DFT results

formula	symmetry	system	method	remark	result	observed
Ce2CuAgO2S2	P2_1/m	-	GGA-PBEsol	-	highest spin moment of any atom 0.719 μB	-
disodium disulfide	Cmce	-	PET-OMAD-S (machine-learned potential)	doubtful: it relaxed to a cell whose proportions differ from the given one's by over 8%	volume per atom 22 Å³ per atom	NaS (R-3m): volume = 26.23 Å³/atom (diffraction)
C14H12F4Br2N2	P2_1/c	-	r2SCAN-L	doubtful: the result may owe much to the strain of another method's geometry	CBM effective mass 5.25 mₑ	-
ZrMnPt2	Pmmm	+1% equibiaxial strain in (001)	GGA-PBEsol	not the ground state	volume per atom 16 Å³ per atom	-